Calculated properties

| crystal | symmetry | case | experimental value | method | remark | result |
|---|---|---|---|---|---|---|
| Pt2Pd2GeSi3 | Pm | +0.5% biaxial strain in the (001) plane | - | DFT (PBE) | - | cell parameter a 5.721 Å; b lattice parameter 3.605 Å; c-axis length 6.087 Å; mass density 10.05 g cm⁻³; mean NN distance 2.453 Å; distance from silicon to the closest atom in its first coordination shell 2.415 Å |
| ordered Zr0.25Ti0.75Si | Pm, monoclinic | - | - | PET-OMAD-S (machine-learned potential) | - | G_Hill 93.25 GPa; polycrystalline Young's modulus (Hill) 229.4 GPa; ν (Hill average) 0.230; polycrystalline P-wave velocity 7.505 km s⁻¹; polycrystalline transverse sound velocity 4.444 km s⁻¹; Debye temperature ΘD from the average sound velocity 590.8 K |
| nitratine (nitrate of soda) | - | -1% biaxial strain in the (0001) plane | - | DFT (PBE) | - | strain energy 0.703 meV per atom; average in-plane stress (tensile positive) -0.608 GPa |
| FePI | Pmn21 | - | - | DFT (r2SCAN) | - | wavenumber of the lowest-lying optical phonon at the Brillouin zone centre (negative if imaginary) 104.0 cm-1 |
| zirconium(IV) fluoride | P2/c, monoclinic | - | - | GLLB-SC | doubtful | hole eff. mass (directional harmonic avg.) 1.408 m_e |
| CsCl-type SiRu | - | -1.6% biaxial strain in the (001) plane | - | PET-OMat-S (machine-learned potential) | - | V/N 12.4 A^3/atom |
| Sn2BiTaO6 | R-3, rhombohedral | on the lattice of Pb2BiTaO6 | - | LAK | - | average electron effective mass 1.08 m_e |
| Tl6SiGeF14 | Cmmm | - | - | DFT (PBEsol) | - | average electron effective mass 0.48 m_e |
| CdSc2O4 | Fd-3m | - | - | DFT (PBEsol) | without LO-TO splitting | highest-frequency Γ mode without LO–TO splitting 625 cm-1 |
| Mo4S3Se3Te2 | Pm, monoclinic | - | - | PET-MAD-S 1.6+D3(BJ) (machine-learned potential) | - | heat of formation -0.73 eV per atom |
| Ti3VO6 | Pm | +2% uniaxial strain along [010] | - | DFT (PBEsol) | - | d_max from O to its first coordination shell 2.144 Å; mean ε_trans -0.495 % |
| TaWO4 | P-6m2, hexagonal | +1.5% biaxial strain in the (0001) plane | - | rVV10 | - | mean density of states in a window of roughly ±0.2 eV centred on EF 0.498 states/eV per atom; average in-plane stress (tensile positive) 8.521 GPa |
| Co2Cu2InAl | P-6m2, hexagonal | - | - | DFT (PBE) | - | V/N 13.5 A^3/atom |
| In2GaSe4 | - | sheet, +3% biaxial strain in its plane | - | PBE+D3(BJ) | doubtful | work function 4.15 eV |
| EuAl2Si2 | P-3m1, trigonal | - | - | PET-OMat-S (machine-learned potential) | - | heat of formation -0.36 eV per atom |
| WAg | Cmmm, orthorhombic | at 5 GPa | - | EAM (force field) | - | V/N 16.6 A^3/atom |
| Ti5C2N3 | R-3m | - | - | DFT (PBE) | doubtful: it includes the strain energy of another functional's geometry | heat of formation -1.56 eV per atom |
| 2H-ScCuO2 | - | +2.4% biaxial strain in the (10-10) plane | unstrained ScCuO2 (P63/mmc): volume 12.78 Å³/atom (11 K, diffraction) | DFT (PBE) | - | V/N 13.4 A^3/atom |
| NiAs-type chromium monoantimonide | - | at 5 GPa | - | DFT (PBE) | doubtful | average band velocity magnitude at EF 4.256 10⁵ m/s |
| copper | Fm-3m, cubic | at 2.5 GPa | Cu (Fm-3m) at ambient pressure: volume 11.60 Å³/atom (diffraction) | DFT (PBEsol) | - | V/N 11.2 A^3/atom |
| YLuSi2O7 | C2, monoclinic | +2.25% uniaxial strain along [010] | - | DFT (PBEsol) | - | d_max from Y to its first coordination shell 2.334 Å; mean ε_trans -0.725 % |
| ZrTiSiGe | Pmmm, orthorhombic | +3% uniaxial strain along [001] | - | DFT (r2SCAN) | - | cell parameter a 3.745 Å; b lattice parameter 3.804 Å; c-axis length 4.889 Å; mass density 5.717 g cm⁻³; mean NN distance 2.669 Å; distance from titanium to the closest atom in its first coordination shell 2.669 Å |
| disilver carbonate | C2/m, monoclinic | - | - | PBE+D3 | - | computed lowest direct bandgap 0.523 eV |
| PbSnSSe | Amm2, orthorhombic | -0.8% uniaxial strain along [100] | - | HSE06@PBE | doubtful: the step to a band edge, which was taken from another method's bands, may not hold here | computed band gap 1.10 eV |
| HgPbBi2 | P3m1, trigonal | - | - | DFT (PBE) | doubtful | average band velocity magnitude at EF 4.259 10⁵ m/s |
| Cd2Bi | P6_3/mmc, hexagonal | at 1.5 GPa | - | SevenNet-0 (machine-learned potential) | - | V/N 26.2 A^3/atom |
| KGdSeTe | R3m, rhombohedral | +2.25% biaxial strain in the (0001) plane | - | DFT (PBE) | - | lattice strain perpendicular to the (0001) planes -1.652 % |
| Ni3Cu5 | P2/m, monoclinic | +1.5% biaxial strain in the (010) plane | - | DFT (PBE) | - | computed band gap 0.00 eV |
| NbW2MoO8 | Cmmm | - | - | DFT (r2SCAN) | doubtful: it includes the strain energy of another functional's geometry | heat of formation -2.19 eV per atom |
| GaLuO3 | P6_3/mmc, hexagonal | - | - | MACE-MPA-0 (machine-learned potential) | - | V/N 13.0 A^3/atom |
| cinnabar-type mercury(II) telluride | - | -2% biaxial strain in the (0001) plane | unstrained HgTe (F-43m): volume 33.50 Å³/atom (diffraction) | DFT (PBE) | - | V/N 33.0 A^3/atom |
| FePtPdNi | Pmmm, orthorhombic | +2% uniaxial strain along [010] | - | WC | - | magnetization M 1.15 μB/atom |